Hg2Cr3O8 (P4bm) was studied in PBE+U, where its largest local magnetic moment (spin contribution) equals 1.290 μ_B. Ta2WMo2 (Fmmm) (+3% biaxial strain in the (001) plane, other dimensions held) was studied in DFT-PBEsol, where its electronic DOS in a window of about ±0.2 eV centered on the Fermi energy equals 0.592 states/eV per atom, its strain energy per atom equals 47.99 meV atom⁻¹ and its mean in-plane stress (negative in compression) equals 14.85 GPa. Within DFT-PBE, Zr3Co2Al (Fd-3m) is found to have a lattice constant a of 11.76 Å. In the lab, unstrained HfO2 (monoclinic, P21/c) shows a band gap of 5.7 eV. Within PBE0@PBE, t-HfO2 (-1.6% biaxial strain in the (001) plane) is found to have a computed bandgap of 7.2 eV. TiGe3O8 (C2/m) (-1% biaxial strain in the (010) plane) was studied in rigid-ion Morse (force field), where its cell volume per atom equals 10 Å³/atom. Experimentally, unstrained C (P63/mmc) has a highest zone-centre phonon of 1338 cm⁻¹ (polycrystal, UV Raman). Within DFT (LDA), graphite (C) (P63/mmc) (+1% biaxial strain in the (0001) plane) (remark: without LO-TO splitting) is found to have a maximum zone-center phonon frequency (no LO-TO splitting) of 1525 cm^-1. Ta7Nb (Im-3m) was studied in DFT-PBEsol, where its electronic DOS in a window of about ±0.2 eV centered on the Fermi energy equals 1.409 states/eV per atom. Within r2SCAN+rVV10, InGaN2 (R-3m) is found to have a Debye temperature from elastic constants of 557.2 K. Measurements on Cs2PtCl6 (Fm-3m) find an optical gap of 2.16 eV (powder). Within HSE06@PBE, vacancy-ordered double perovskite Cs2PtCl6 (Fm-3m) is found to have a computed bandgap of 3.4 eV. Within vdW-DF-cx, MgPbO2 (P4mm) (remark: without LO-TO splitting) is found to have a maximum zone-center phonon frequency (no LO-TO splitting) of 535 cm^-1. Within vdW-DF-cx, CsSnI3 (Pm-3m) (on the lattice of CsSnBr3) is found to have a bulk modulus K of 40 GPa. Within DFT-r2SCAN, LiLaIn6 (P4/mmm) (+3% uniaxial strain along [110]) (remark: doubtful: the k-mesh, or the interpolation on it, may be too coarse) is found to have a cell volume per atom of 25 Å³/atom.